| crystal | symmetry | measured | functional | mean atomic volume [A^3/atom] |
|---|---|---|---|---|
| Na6(CN2)2ClF | P-3m1 | - | HSE | 15.2 |
| Y4Al2Te | I-42d | - | r²SCAN | 27.2 |
| Ti2MoGeC2 | P63/mmc | - | r²SCAN | 12.3 |
| K2MgPd2 | P4/nmm | - | r²SCAN | 36.5 |
| NaLiMg2F6 | R3 | - | GGA-PBEsol | 10.9 |
| CaAuI | P4/nmm | - | optB86b-vdW | 27.8 |
| TiOF2 | C2 | - | r²SCAN | 13.1 |
| CaLaMg2 | P4/mmm | - | r²SCAN | 31.7 |
| VSiAs | P4/nmm | - | r²SCAN | 14.2 |
| KAlAs2O7 | P-1 | volume = 13.33 Å³/atom (293 K, diffraction) | r2SCAN+rVV10 | 13.2 |
| PrCo3O6 | Cm | - | r²SCAN | 11.5 |
| CsAuIBr2 | I4/mmm | - | r2SCAN+rVV10 | 36.0 |